At the DFT-r2SCAN level, Ca3CoO6Sc (R-3c) shows a formation energy of -3.0 eV per atom. At the DFT-PBEsol level, N3ScZr2 (Immm) shows a formation energy of -2.0 eV per atom. According to vdW-DF3-opt2, Br2OY2 (R-3m) has a formation energy of -2.3 eV per atom. According to DFT-r2SCAN, Ti4PdCu (Cmmm) has a formation energy of -0.3 eV per atom. At the r2SCANh level, Ga15N16Sb (Im-3m) shows a formation energy of -0.1 eV per atom. As measured, AgGaTe2 (I-42d) has a formation enthalpy of -140.2 kJ/mol. According to r2SCAN+rVV10, chalcopyrite AgGaTe2 has a formation energy of -0.3 eV per atom. According to DFT-r2SCAN, Hg5Ni2Sc4 (P2/m) has a formation energy of -0.4 eV per atom. According to r2SCAN+rVV10, SrZn2As2 (Pnma) has a formation energy of -0.8 eV per atom. At the DFT-r2SCAN level, Rb2S4Zn3 (Ibam) shows a formation energy of -1.2 eV per atom. At the DFT-r2SCAN level, AlAu2Hf (Fm-3m) shows a formation energy of -0.5 eV per atom. According to DFT-r2SCAN, FeGaO6Te (P-31c) has a formation energy of -1.5 eV per atom. When Mg2O4Si (Pnma) is measured, the formation enthalpy is -2177 kJ/mol, or -3.223 eV/atom (298 K, Kubaschewski's thermochemical tables). According to DFT-r2SCAN, Mg2O4Si (Cmc21) has a formation energy of -2.9 eV per atom. According to r2SCAN+rVV10, S3SnSr (Pnma) has a formation energy of -1.3 eV per atom. At the DFT-r2SCAN level, AgAlTeS (I212121) shows a formation energy of -0.6 eV per atom. According to r2SCAN+rVV10, AuBiK2 (Cmcm) has a formation energy of -0.5 eV per atom. At the DFT-r2SCAN level, BaGe3O9Sn (P-6c2) shows a formation energy of -2.1 eV per atom. At the r2SCANh level, Ge11HfN16 (Pm) shows a formation energy of -0.3 eV per atom. According to HSE06+D3, ClSV (C2/m) has a formation energy of -1.4 eV per atom. According to DFT-r2SCAN, La2Rh2Zn (C2/c) has a formation energy of -0.7 eV per atom. At the r2SCAN+U level, CoNi2O24P6Ti3 (R3) shows a formation energy of -2.5 eV per atom. At the DFT-r2SCAN level, CaCu2Mg4 (P42/mnm) shows a formation energy of -0.1 eV per atom. According to r2SCAN0, Ca16HfO48Zr15 (P-1) has a formation energy of -3.6 eV per atom. According to r2SCAN+rVV10, ordered ScSe0.8S0.2 (I4/m) has a formation energy of -1.9 eV per atom. At the DFT-r2SCAN level, InO3Pr (Pnma) shows a formation energy of -2.7 eV per atom. At the r2SCAN+U level, AsCr4O32P8Sn3 (Cm) shows a formation energy of -2.2 eV per atom. At the r2SCAN+rVV10 level, Al2Hf3 (P42/mnm) shows a formation energy of -0.4 eV per atom. Experimentally, CsO4Re (Pnma) has a formation enthalpy of -1076 kJ/mol (298 K). According to DFT-r2SCAN, tetragonal CsO4Re (I41/amd) has a formation energy of -2.0 eV per atom. Experimentally, LaMnO3 (Pnma) has a formation enthalpy of -1425 kJ/mol, or -2.954 eV/atom (298.15 K, experimental standard enthalpy). According to DFT-r2SCAN, LaMnO3 (Pnma) has a formation energy of -3.0 eV per atom. At the r2SCAN+rVV10 level, GePdSb (P21/c) shows a formation energy of -0.3 eV per atom. According to DFT-r2SCAN, Mo3N2 (R-3m) has a formation energy of -0.4 eV per atom. At the DFT-r2SCAN level, B2FeNb2 (P4/mbm) shows a formation energy of -0.7 eV per atom. At the r2SCAN+U level, FeMg14O32Si8Zn (P-1) shows a formation energy of -3.0 eV per atom.